Calculations on B$_2$CeOs$_2$ (Fddd, #70) (nonmagnetic calculation) with DFT-r2SCAN yield a formation enthalpy of -0.53 eV/atom.

Calculations on Ba$_2$MoO$_6$Ta (R$\bar{3}$m, #166) with DFT-r2SCAN yield a maximum on-site magnetic moment of 1.34 μB, a saturation magnetisation μ_0M_s of 0.00 T and an energy change from FM to the most stable non-FM ordering of -312 meV per magnetic atom.

With r2SCAN+rVV10, we obtain for KLiTe (P4/nmm, #129) a magnetic moment of 0.00 Bohr magnetons per atom.

With r2SCAN+U+rVV10, we obtain for ZnFeF5 (C2/c) a calculated direct band gap of 3.33 eV.

With a test of r2SCAN+rVV10's magnetic order (no splitting calculated), we obtain for Br$_6$K$_2$Os (I4/mmm, #139) a HSE06-calculated average altermagnetic (AM) splitting of opposite-spin bands of 0.000 eV.

With DFT-HSE06, we obtain for BaGa2SiS6 (P1) a calculated direct band gap of 3.89 eV. When BaGa2SiS6 (trigonal, R3) is measured, the band gap is 3.75 eV.

Calculations on AgF$_3$Mn (Pm$\bar{3}$m, #221) with r2SCAN+U yield a maximum on-site magnetic moment of 4.19 μB, a saturation magnetisation μ_0M_s of 0.00 T and an energy change from FM to the most stable non-FM ordering of -20 meV per magnetic atom.

Calculations on potassium titanium fluoride (KTiF4) (Cmcm) with r2SCAN+U yield a crystallographic density D$_x$ of 2.85 g cm⁻³ and an energy above the convex hull of competing phases of -18 meV atom⁻¹.

Calculations on MnNaO$_4$V (C2/c, #15) with r2SCAN+U yield a maximum on-site magnetic moment of 4.03 μB, a saturation magnetisation μ_0M_s of 0.00 T and an energy change from FM to the most stable non-FM ordering of -1.5 meV per magnetic atom.

With r2SCAN+rVV10, we obtain for O$_4$RbScTi (R$\bar{3}$, #148) a bulk modulus B$_0$ of 68 GPa.

Calculations on LaBiO2Te (P3m1) with r2SCAN+D4 yield a formation enthalpy of -2.05 eV/atom.

Calculations on AlKTe$_2$ (I$\bar{4}$2d, #122) with an optimally tuned hybrid (PBE-based) yield a tuned percentage of short-range HF exchange of 39.6 % and a mean-square spread of the Wannier orbital chosen for optimal tuning of 2.89 Å².

Calculations on GaLi$_2$Rh (F$\bar{4}$3m, #216) with DFT-PBE yield a crystallographic density D$_x$ of 5.75 g cm⁻³, an energy above the convex hull of competing phases of -102 meV atom⁻¹, an atomization energy per atom of 3.37 eV/atom and a density of states at the Fermi level of 0.34 per eV per atom.

Calculations on half-Heusler HfPdSn with DFT-r2SCAN yield a V/N of 21.0 Å³ per atom. Experiment gives it a volume of 20.83 Å³/atom (diffraction).

With DFT-PBE, we obtain for ilmenite-type MnO$_3$Zn a V/N of 10.1 Å³ per atom.

Calculations on F$_6$LiNaSr$_2$ (Fm$\bar{3}$m, #225) with DFT-PBE yield a crystallographic density D$_x$ of 4.10 g cm⁻³, an energy above the convex hull of competing phases of 190 meV atom⁻¹ and an atomization energy per atom of 4.59 eV/atom.